First-principles data

TiVO4 [Cmmm] / PET-OMat-S (machine-learned potential) / average volume per atom: 11 Å3/atom
K2AuInI6 [P4/mmm] / PBE / average volume per atom: 42 Å3/atom
GeSn2N4 [Pm] / PBE / average volume per atom: 15 Å3/atom
ordered In0.5Al0.5N [R-3m] / r2SCAN / average volume per atom: 10 Å3/atom
cesium lanthanum aluminum germanide CsLaAl2Ge2 [Pmm2], +1.2% biaxial strain in the (001) plane / SevenNet-0 (machine-learned potential) / average volume per atom: 28 Å3/atom
tantalum molybdenum nitride TaMo2N3 [P-3m1], at 3 GPa / PET-OMat-S (machine-learned potential) / average volume per atom: 10 Å3/atom
ordered Ge0.5Si2.5N4 [Pm], -3% biaxial strain in the (010) plane / r2SCAN / average volume per atom: 10 Å3/atom
ordered Zr0.5Ti0.5O2 [Pmn21], -0.5% biaxial strain in the (001) plane / PBE / average volume per atom: 12 Å3/atom
Mo3VS5Se3 [P3m1] / PBE+D3(BJ) / average volume per atom: 18 Å3/atom
yttrium bismuth aluminum oxide YBiAl2O6 [R32] / PBE / average volume per atom: 11 Å3/atom
Cu2CdWO4 [I4mm], at 16 GPa / BLYP (remark: doubtful) / average volume per atom: 12 Å3/atom
Pb2TiSnO6 [Amm2] / MACE-MPA-0+D3(BJ) (machine-learned potential) / average volume per atom: 13 Å3/atom
BeMnSeS [Pmm2] / SevenNet-l3i5 (machine-learned potential) (remark: not the ground state) / average volume per atom: 20 Å3/atom
Ruddlesden-Popper Sr2ZrO4 [I4/mmm] / PBE / average volume per atom: 16 Å3/atom
ZrGeSi4N8 [Pm] / PET-OMat-S (machine-learned potential) / average volume per atom: 12 Å3/atom
Zr2HfSiO8 [Cmmm] / PBE / average volume per atom: 12 Å3/atom
wurtzite AlAs / LDA / average volume per atom: 22 Å3/atom [measured: AlAs (F-43m): volume = 22.67 Å³/atom (diffraction)]
antiperovskite Cr3GaN [Pm-3m], -3.6% biaxial strain in the (001) plane / PBEsol / average volume per atom: 10 Å3/atom
lead tin telluride Pb3SnTe4 [Cmmm] / PBEsol / average volume per atom: 33 Å3/atom
CoNiGeSi [Pmc21], -1.5% uniaxial strain along [100] / PBE / average volume per atom: 13 Å3/atom
titanium molybdenum nitride Ti4MoN5 [C2/m], -3% biaxial strain in the (001) plane / PET-OMAD-S (machine-learned potential) / average volume per atom: 9 Å3/atom
cobalt nickel silicide CoNi3Si8 [Cmmm], +0.5% biaxial strain in the (001) plane / PBEsol / average volume per atom: 13 Å3/atom
TiNiGe2Si2 [C2] / r2SCAN / average volume per atom: 14 Å3/atom
ordered Ta0.8Nb0.2C [R-3m] / PET-MAD-S 1.6 (machine-learned potential) / average volume per atom: 11 Å3/atom
intermetallic CuZr [R-3m] / EAM (force field) (remark: doubtful: it relaxed to a cell whose proportions differ from the given one's by over 8%) / average volume per atom: 17 Å3/atom
cubic double perovskite MgSr2TeO6 [Fm-3m] / SevenNet-l3i5 (machine-learned potential) / average volume per atom: 13 Å3/atom
ordered In0.5Ga0.5Te [P-6m2] / PBE+D3(BJ) / average volume per atom: 32 Å3/atom
intermetallic NiCuAl6 [P-6m2], at 12 GPa / MACE-MPA-0 (machine-learned potential) / average volume per atom: 14 Å3/atom
scandium bismuth aluminum oxide ScBi2AlO6 [R3] / PBEsol / average volume per atom: 12 Å3/atom
CsCl-type ScAl / PET-OMAD-S (machine-learned potential) / average volume per atom: 19 Å3/atom
rock-salt ZrC [Fm-3m], +1.5% uniaxial strain along [001] / PBE / average volume per atom: 13 Å3/atom [measured: unstrained ZrC (Fm-3m): volume = 12.98 Å³/atom (298 K, diffraction)]
ordered In0.75Ga0.25Se0.75S0.25 [P3m1] / LDA / average volume per atom: 26 Å3/atom